First-principles data

LuYO3 (space group P3m1) by GW (G0W0 from PBE) (remark: doubtful) -> calculated direct gap Eg,dir 4.466 eV
LiMnF3 (space group Pm-3m) by DFT-PBEsol -> formation energy per atom -2.33 eV/atom
Nb4BCTe2 (space group P-3m1) by DFT-PBEsol -> D_calc 8.400 g/cm3, mean NN distance 2.402 Å, lattice parameter a 3.429 Å, c 12.61 Å, ⟨dNN⟩ (Te site, 6-fold coordination) 2.873 Å
Pb2SSe (space group R-3m), at 0.5 GPa by DFT-HSE06 -> calculated band gap 0.69 eV [experiment: PbS0.5Se0.5 (alloy, Fm-3m) at ambient pressure: band gap = 0.33 eV (300 K)]
NiPtF6 (space group R-3), -1.5% equibiaxial strain in (0001) by DFT (LDA) -> average volume per atom 10.9 Å³ per atom [experiment: unstrained NiPtF6 (R-3): volume = 12.00 Å³/atom (diffraction)]
InGa2N2Bi (space group P3m1) by PET-OMAD-S (machine-learned potential) -> lowest Γ-point phonon frequency excluding acoustic modes (imaginary reported as negative) 22.87 cm⁻¹
BiRuTi2O6 (space group R3) by DFT (LDA) -> DOS within ~0.2 eV of EF 0.342 states/eV per atom
Ge7C (space group P3m1) by SevenNet-0 (machine-learned potential) (remark: doubtful: it relaxed to a cell whose proportions differ from the given one's by over 8%) -> formation energy per atom 0.30 eV/atom